Simulation summary

We ran r²SCAN on triclinic FePtCo₂Mn₄Pd₄ (P1) (4 + 4 superlattice) and found that its magnetic moment is 2.0 μB/atom. When monoclinic ordered Hf₀.₂₅Zr₀.₂₅Ti₀.₅N (P2/m) is calculated with r²SCAN, the average bond length from Ti to its 6 closest atoms is 2.173 Å. When tetragonal LuSe₂ (P4/nmm) is calculated with PBEsol, the volume is 21 Å3/atom. We ran r²SCAN on InTe (P63/mmc) and found that its mass per unit volume is 6.569 g/cm^3, its mean distance to the closest neighbouring atom is 3.134 Å, its unit-cell parameter a is 4.307 Å, its c lattice constant is 7.627 Å and its average bond length from In to its 6 closest atoms is 3.134 Å. As measured, InTe (tetragonal, I4/mcm) has a density of 6.29 g/cm³. We ran PBEsol on Ta2WTi (P4/mmm) and found that its volume is 17 Å3/atom. When tetragonal MnFeB (P4/nbm) (2 + 2 superlattice) is calculated with r²SCAN (remark: doubtful: it includes the strain energy of another functional's geometry), the E_form is -0.2 eV atom⁻¹. When tetragonal CaMnSbH (P4/nmm) is calculated with LDA (remark: not the ground state; doubtful: it includes the strain energy of another functional's geometry), the E_form is -0.5 eV atom⁻¹. We ran PET-OMat-S (machine-learned potential) on Fe4RbKSe4 (P4/mmm) (1 + 1 superlattice) and found that its bulk modulus K is 22 GPa. When orthorhombic ordered Ta₀.₅Nb₀.₅N (Pmm2) (1 + 1 superlattice) is calculated with HSE06 (remark: doubtful: it includes the strain energy of another functional's geometry), the E_form is -1.3 eV atom⁻¹. When tetragonal Ti₂RhAu₃ (P4mm) is calculated with r²SCAN, the volume is 16 Å3/atom. We ran PBEsol on monoclinic Bi₂VSbO₈ (P2/c) (2 + 2 superlattice) and found that its volume is 13 Å3/atom. When Ni2Cu (P-3m1) is calculated with r2SCAN+SOC, the magnetic moment is 0.4 μB/atom. We ran HSE06 on tetragonal SrZnPF (P4/nmm) and found that its mass per unit volume is 4.577 g/cm^3, its mean distance to the closest neighbouring atom is 2.482 Å, its unit-cell parameter a is 4.034 Å, its c lattice constant is 9.053 Å and its average bond length from Zn to its 4 closest atoms is 2.488 Å. Experimentally, it has a = 4.032 Å. We ran r²SCAN on trigonal InSnCu₂ (P3̄m1) (4 + 4 superlattice) and found that its DOS within ~0.4 eV of E_F is 0.341 states/eV per atom. We ran LDA on orthorhombic ordered Ba₀.₅Ca₀.₅Mg₂Sb₂ (Cmme) (2 + 2 superlattice) (remark: doubtful: it includes the strain energy of another functional's geometry) and found that its E_form is -0.7 eV atom⁻¹. When triclinic LiCuGeSe₃ (P1) (1 + 1 superlattice) is calculated with PBEsol, the average bond length from Li to its 4 closest atoms is 2.484 Å.